| crystal | symmetry | system | theory | remark | result | experiment |
|---|---|---|---|---|---|---|
| C15 MgZn<sub>2</sub> | - | initial space group R32 | revTPSS | doubtful: it includes the strain energy of another functional's geometry | E − E(P63/mmc) -0.08 meV per atom | - |
| MgZnO<sub>2</sub> (magnesium zinc oxide) | R-3m | -1.2% (0001) biaxial strain | GGA-PBEsol | - | E<sub>strained</sub> − E<sub>unstrained</sub> 3.379 meV per atom; half-trace of the in-plane stress tensor (compression negative) -4.515 GPa | - |
| CN<sub>3</sub>Ti<sub>4</sub> | R-3m | -0.75% (0001) biaxial strain | GGA-PBEsol | - | atomic volume 9.4 Å³ per atom | - |
| LaPd2As2 | I4/mmm | - | GGA-PBEsol | - | atomic volume 19.1 Å³ per atom | - |
| CdI2-type Te<sub>2</sub>Ti | - | uniaxial ε_[1-100] = +2.4%, ε<sub>⊥</sub> = 0 | revPBE | - | near-Fermi-level density of states (DOS, window half-width ≈ 0.2 eV) 0.469 states/eV per atom; average band velocity magnitude at E<sub>F</sub> 4.358 10⁵ m/s | - |
| Co-Pt-Ni compound Co<sub>3</sub>PtNi<sub>3</sub> | R3m | - | EAM (force field) | - | atomic volume 11.5 Å³ per atom | - |
| L12 Pt<sub>3</sub>V | - | - | GGA-PBEsol | - | elastic stiffness constant C<sub>12</sub> 214.8 GPa; elastic stiffness constant C<sub>44</sub> 154.6 GPa; max. atomic spin moment m<sub>s</sub> 1.377 μ_B; ν<sub>VRH</sub> 0.303; polycrystalline longitudinal sound velocity 4.924 km/s; transverse acoustic velocity v<sub>T</sub> in polycrystalline form 2.619 km/s | Pt3V (phase not stated): ordered moment 1 μB (for V, 1.7 K, atomically ordered) |
| Fe<sub>5</sub>NiO<sub>8</sub> (iron nickel oxide) | R-3m | +0.5% (0001) biaxial strain | DFT-LDA | not the ground state; doubtful: the cells may be in different spin or electronic states, so their differences needn't come from the stated change | net magnetization 1.58 μ_B/atom | - |
| NiPt3Si4 | Pm | -1.2% biaxial strain in the (001) plane | GGA-PBE | - | calculated energy gap 0.00 eV | - |
| Si7C4Ge3 | Cm | -1.5% uniaxial strain along [001] | GGA-PBE | - | unit-cell edge length a 25.25 Å; unit cell dimension b 3.378 Å; lattice parameter c 4.802 Å; ρ 3.817 g/cm^3; mean distance to the closest neighbouring atom 2.015 Å; shortest center-to-vertex distance in the Si coordination polyhedron 1.904 Å | - |
| epsilon-FeSi | - | - | r²SCAN | - | ν<sub>VRH</sub> 0.222; polycrystalline longitudinal sound velocity 8.473 km/s; transverse acoustic velocity v<sub>T</sub> in polycrystalline form 5.068 km/s; elastic-constant Debye temperature T<sub>D</sub> 758.1 K | Debye temperature 680 K (single crystal, from elastic constants, from measured low-temperature elastic constants) |
| PdCo<sub>2</sub>B (palladium cobalt boride) | Pnma | - | MACE-MPA-0 (machine-learned potential) | - | G<sub>VRH</sub> 66.99 GPa; isotropic Young's modulus in the Voigt–Reuss–Hill (VRH) scheme 181.8 GPa; ν<sub>VRH</sub> 0.357; polycrystalline longitudinal sound velocity 5.708 km/s; transverse acoustic velocity v<sub>T</sub> in polycrystalline form 2.694 km/s; elastic-constant Debye temperature T<sub>D</sub> 411.2 K | - |
| Cl<sub>6</sub>CsRbS | P4/nmm | - | DFT-LDA | doubtful: it includes the strain energy of another functional's geometry | relative energy vs. F-43m ordering -2.921 meV per atom | - |
| Bi<sub>2</sub>S<sub>3</sub> (bismuth sulfide) | R-3m | -0.75% (0001) biaxial strain | GW (G₀W₀@PBE) | - | calculated energy gap 1.14 eV | unstrained Bi2S3 (Pnma): band gap 1.3 eV (direct) |
| CrTi<sub>2</sub>ZrN<sub>4</sub> (chromium titanium zirconium nitride) | P2/m | - | SCAN | - | net magnetization 0.01 μ_B/atom | - |
| V<sub>2</sub>CoIrSi<sub>8</sub> (vanadium cobalt iridium silicide) | R3m | - | PET-OMat-S (machine-learned potential) | - | atomic volume 14.6 Å³ per atom | - |
| Mn-Hg-Sn compound Mn<sub>2</sub>HgSn | Pmmm | - | GGA-PBE | - | net magnetization 0.00 μ_B/atom | - |
| TiTaNbN3 | Imm2 | -0.5% uniaxial strain along [010] | r²SCAN | - | longest Ti–X distance (X = first-shell neighbor) 2.173 Å; average strain perpendicular to the loading direction 0.115 % | - |
| Nb-Mn-Co-Al compound NbMnCoAl | F-43m | - | MACE-MPA-0 (machine-learned potential) | - | atomic volume 13.3 Å³ per atom | - |
| PbAl<sub>2</sub>HfO<sub>6</sub> (lead aluminum hafnium oxide) | P4/mmm | - | GGA-PBE | - | minimum optical phonon frequency ω<sub>min</sub> at the Γ point (imaginary modes negative) -213.4 cm-1 | - |
| Ru-Al compound RuAl | P-6m2 | - | rSCAN | - | ΔH<sub>f</sub> -0.51 eV/atom | RuAl (Pm-3m): formation enthalpy -120 kJ/mol |
| layered LiNbO<sub>2</sub> | - | (11-20) in-plane biaxial strain of +1%, no out-of-plane cell relaxation | GGA-PBEsol | - | minimum optical phonon frequency ω<sub>min</sub> at the Γ point (imaginary modes negative) 63.97 cm-1; one-third of the trace of the high-frequency dielectric tensor 8.541; isotropically averaged refractive index n(λ → ∞) 2.922 | - |
| TaVO4 | Cmmm | spins ferromagnetic | GGA-PBE | - | near-Fermi-level density of states (DOS, window half-width ≈ 0.4 eV) 0.486 states/eV per atom; spin polarisation near the Fermi level 91.60 %; max. atomic spin moment m<sub>s</sub> 1.755 μ_B | - |
| cubic AlLaO<sub>3</sub> | - | - | GGA-PBEsol | - | calculated energy gap 3.43 eV | AlLaO3 (perovskite, R-3c): band gap 5.6 eV |